DFT results

- AuAg in R-3m, (11-20) surface, 5.9 Å film: PBE+rVV10L (remark: doubtful: it includes the strain energy of another functional's geometry) E_surf 1.22 J/m^2
- WMoTe4 in P-6m2, neutral W vacancy, 24-atom cell, from the pure elements: rVV10 E_f 1.98 eV
- wurtzite CuCl in P63mc, (10-10) surface, 6.4 Å film: PBE (remark: doubtful: it includes the strain energy of another functional's geometry) E_surf -0.01 J/m^2
- dicadmium stannate, (010) surface slab, about 10 Å thick, with Zn for the outermost Cd: PBE electron affinity (EA) 5.86 eV
- SnGeSb₂Te₅ in #8, (010) face, 6.1 Å film: PBE electron affinity (EA) 3.64 eV
- MoPBr in #186, ultrathin sheet, 1 layer: LDA (remark: doubtful) E_vac − E_VBM 6.30 eV
- Pb6ZnSnSe3Te5 in Amm2: AM05 (remark: doubtful: the cell and its end members may not have kept one structure) excess enthalpy over a mechanical mixture of Amm2 Pb₆Sn₂Se₃Te₅ and Amm2 Pb₆Zn₂Se₃Te₅ -2.016 meV/atom
- Zn₂SO in #123, (110) face, 7.1 Å film: MACE-MPA-0 (machine-learned potential) E_surf -0.07 J/m^2
- In₂Mg₅ in #12: LDA (remark: doubtful: it includes the strain energy of another functional's geometry) formation enthalpy -0.10 eV/atom
- SOD-magnesium monoxide, Au atom occupying a Mg lattice site (Au_Mg), 1 in 12: LDA calculated widest gap in the density of states around E_F 1.716 eV, calculated HOMO-LUMO gap 0.255 eV; vs expt.: undoped MgO (Fm-3m): band gap 7.8 eV
- MoSeTe in #164, ultrathin sheet, 1 layer: LDA (remark: doubtful) electron affinity (EA) 4.34 eV
- GeSc₂SeTe₃ in #44, (100) face, 5.8 Å film: r2SCAN calculated band gap 1.01 eV
- rock-salt lead monotelluride in #225, (001) face, 16.1 Å film: HSEsol calculated smallest valence-to-conduction band gap at the same k-point 1.142 eV; vs expt.: bulk PbTe (rocksalt, Fm-3m): smallest direct gap 0.32 eV (300 K, direct)
- GeSi₅ in #12, neutral Ge-site vacancy (V_Ge), 36-atom cell: LDA average nearest-neighbor outward relaxation at the defect site -0.276 Å, largest host-atom relaxation distance 0.310 Å
- Al₃PAs₂ in #156, (112̄0) face, 4.0 Å film: PET-OMat-S (machine-learned potential) E_surf 0.60 J/m^2
- MgGeCSe in #25: PBEsol volume per atom 18.1 Å^3/atom